DFT results

With r2SCAN, we obtain for SbBO4 (I4_1/amd) a calculated band gap of 2.40 eV. With HSE06, we obtain for MgZnSb2 (Pca21) a calculated band gap of 0.68 eV. With HSE06, we obtain for SnGeTe2 (P2_1/m) a calculated band gap of 0.51 eV. Calculations on Pd5Cd5Sb (I4mm) with r²SCAN+rVV10 yield a calculated band gap of 0.00 eV. Calculations on (PH4)Br·3HF (R3) with HSE06 yield a calculated band gap of 6.24 eV. Calculations on Sr4Ga6O12Te (I-43m) with HSE06 yield a calculated band gap of 3.15 eV. Calculations on InGa7N8 (P3m1) with HSE06 yield a calculated band gap of 1.90 eV. Calculations on Cs2RbTa3O6(BO3)2 (Cm) with PBE0 yield a calculated band gap of 5.12 eV. With HSE06, we obtain for CsRbSn2O3 (R-3m) a calculated band gap of 1.69 eV. With HSE06+D3, we obtain for MgCdS2 (R3m) a calculated band gap of 2.71 eV. With r2SCAN, we obtain for Bi3Ir8Sb5Se6S2 (R3) a calculated band gap of 1.18 eV. With GW (G₀W₀@r²SCAN), we obtain for rock-salt BaSe (Fm-3m) (start: r²SCAN) a calculated band gap of 3.58 eV. Measurements on it find a band gap of 3.42 eV (NaCl type, single crystal, 2 K, indirect, X conduction band to Γ valence band). Calculations on SrZn2Sb2 (I4/mmm) with HSE06 (remark: without spin-orbit coupling) yield a calculated band gap of 0.08 eV. Measurements on SrZn2Sb2 (P-3m1) find a band gap of 0.27 eV (polycrystal, thermal gap from the Seebeck maximum). With r2SCAN, we obtain for Zn2SiS2 (Cm) a calculated band gap of 1.35 eV. With HSE06, we obtain for Cs3Y2ScSe3S3 (Cm) a calculated band gap of 2.68 eV. With HSE06, we obtain for AsOCl (arsenic(III) oxychloride) (P2_12_12_1) a calculated band gap of 3.79 eV.